Calculated properties

crystal & space group & system & method & magnetization M [μB per atom] & experiment \\
\hline
LiVSe2 & P-3m1 & at a pressure of 4 GPa & LDA+SOC & 0.40 & - \\
Mn2SnPb3 & Fmm2 & (001)-plane biaxial strain: -1.2% & rev-vdW-DF2 & 0.88 & - \\
SmO2 & C2/m & - & hybrid DFT (HSE06) & 1.67 & - \\
Co2Pt5Ni3 & C2/m & - & optB88-vdW & 0.76 & - \\
CrTaNbN3 & P3m1 & - & DFT (PBEsol) & 0.33 & - \\
MnNi7 & Fm-3m & - & hybrid DFT (HSE06) & 1.18 & - \\
U2Ir2In & P4/mbm & - & rev-vdW-DF2+SOC & 0.17 & - \\
Cs2LiMnH6 & P-3m1 & - & hybrid DFT (HSE06) & 0.20 & - \\
MnSO4 & Cmcm & -3.6% biaxial strain in the (001) plane, other dimensions held & DFT (PBEsol) & 0.83 & - \\
MgCoIrSn & F-43m & under biaxial strain of +3% in the (110) plane, other dimensions fixed & vdW-DF-cx & 0.09 & - \\
Fe3Co2 & P-3m1 & (0001)-plane biaxial strain: -4.5% & DFT (r2SCAN) & 2.35 & - \\
W2CrTe4Se2 & P3m1 & spins ferromagnetic & DFT (LDA) & 0.22 & - \\
NbIrCoAl & P42/mmc & - & DFT (r2SCAN) & 0.49 & - \\
cubic perovskite TlNiF3 & - & (110)-plane biaxial strain: -2% & r2SCAN+rVV10 & 0.00 & unstrained TlNiF3 (6H, P63/mmc): saturation moment per atom 0.084 μB (77 K) \\
Ru2NiSn3 & Cmmm & lattice fixed to that of Fe2NiSn3 & hybrid DFT (HSE06) & 0.28 & - \\
Fe3Ni2 & P-3m1 & - & DFT (PBEsol) & 1.93 & Fe0.6Ni0.4 (alloy, Fm-3m): saturation moment per atom 1.78 μB (magnetisation) \\